C4 Ge1 Sn5 (No. 160), at p = 10 GPa; SevenNet-0 (machine-learned potential); atomic volume: 17.0 Å3/atom
O6 Si2 Sn1 (No. 5); PET-MAD-S 1.6 (machine-learned potential); atomic volume: 14.3 Å3/atom
CsCl-type CaTl; PET-OMat-S (machine-learned potential) (remark: without LO-TO splitting); top zone-centre optical mode: 118 cm^-1
Fe1 Ni2 Pt1 (No. 187), -2.4% uniaxial deformation along [11̄00]; DFT-PBE; magnetization M: 1.07 μB/atom
Al3 Cu3 Ir2 (No. 187), at p = 4 GPa; DFT-PBE; calculated bandgap energy: 0.00 eV
Cd3 Se1 Te2 (No. 8); DFT-PBEsol; total energy minus that of the Cm configuration in which 39% of pairs are unlike: -1.177 meV per atom
Nb1 Si4 Ti1 (No. 22); DFT-PBE; formation energy per atom: -0.56 eV atom⁻¹
Cs1 Nb1 O6 W1 (No. 74), (100) biaxial strain, ε = +1.5%; DFT-r2SCAN; directionally averaged hole effective mass (harmonic mean): 1.646 m0; strain energy: 5.993 meV per atom; average in-plane normal stress (+ tensile, − compressive): 4.042 GPa
Ga5 In1 P6 (No. 8); PET-OMat-S (machine-learned potential); formation energy per atom: -0.37 eV atom⁻¹
Mo1 N3 Ta1 W1 (No. 146); DFT-PBEsol; mean density of states in a window of roughly ±0.2 eV centred on EF: 0.478 states/eV per atom; free-carrier plasma energy averaged over all directions: 6.252 eV; free-carrier plasma energy in the ab plane: 6.018 eV; Drude plasma energy ħω_p along the c axis: 6.694 eV; directionally averaged resistivity–mean free path product: 7.273 10⁻¹⁶ Ω m²; product of resistivity and electron mean free path in the ab plane: 7.701 10⁻¹⁶ Ω m²
Au1 Pt1 (No. 187), (0001) biaxial strain, ε = +0.75%; PET-OMAD-S (machine-learned potential); strain energy: 1.705 meV per atom; average in-plane normal stress (+ tensile, − compressive): 2.284 GPa
Cd2 Hg1 S3 (No. 119), (001) biaxial strain, ε = +2%; DFT (LDA); atomic volume: 24.2 Å3/atom
TaN (P63/mmc), on the lattice of MoN; DFT (LDA) (remark: doubtful); average electron speed at the Fermi level: 4.947 10⁵ m/s
K2MnC2O6 (Fdd2); PBE+U; a-axis length: 11.99 angstrom; b lattice parameter: 17.81 angstrom; lattice constant c: 6.737 angstrom
Br4 Cu1 Na1 Rb1 (No. 119); DFT-r2SCAN; formation energy per atom: -1.22 eV atom⁻¹
HfZrPtAl (F-43m); DFT-PBEsol; calculated bandgap energy: 0.00 eV
InN (indium nitride), (0001) biaxial strain, ε = -1.2%; DFT-PBEsol; lowest q = 0 optical phonon frequency ν_opt (minus sign if imaginary): 70.59 cm^-1
Ge1 Hf1 Pd1 (No. 129); rSCAN; mean density of states in a window of roughly ±0.2 eV centred on EF: 0.682 states/eV per atom
Co1 Ge3 Ni2 Si3 (No. 119); DFT-PBEsol; formation energy per atom: -0.34 eV atom⁻¹
NiPt (P-6m2); DFT-r2SCAN; formation energy per atom: -0.04 eV atom⁻¹; vs experiment: NiPt (P4/mmm): formation enthalpy = -19 kJ/mol (298 K, calorimetry)
Ca2 Cu6 P5 (No. 139); DFT-r2SCAN; mean density of states in a window of roughly ±0.4 eV centred on EF: 0.186 states/eV per atom
Al3 As3 N8 (No. 174), at p = 15 GPa; DFT (LDA); atomic volume: 11.1 Å3/atom
Cu1 Ni1 (No. 187), in the PdNi lattice; DFT-r2SCAN; average electron speed at the Fermi level: 3.434 10⁵ m/s; maximum local spin moment: 0.555 μ_B
Nb1 O5 Ta1 (No. 107); DFT-PBEsol; calculated bandgap energy: 1.29 eV